{"compound": "Ca2Al4SeS7", "space_group": "Pm", "method": "PET-OMAD-S (machine-learned potential)", "volume [Å³ per atom]": 21.7}
{"compound": "ZnPbP2", "space_group": "I-42d", "system": "(001) in-plane biaxial strain of +2%", "method": "r2SCAN+rVV10", "volume [Å³ per atom]": 24.0}
{"compound": "BGe2P", "space_group": "I-42d", "method": "MS-PBEl", "volume [Å³ per atom]": 16.9}
{"compound": "rocksalt yttrium nitride", "space_group": "Fm-3m", "system": "uniaxial strain ∥ [001]: +1.5%", "method": "r2SCAN", "volume [Å³ per atom]": 14.8, "experiment": "unstrained YN (Fm-3m): volume 14.65 Å³/atom (diffraction)"}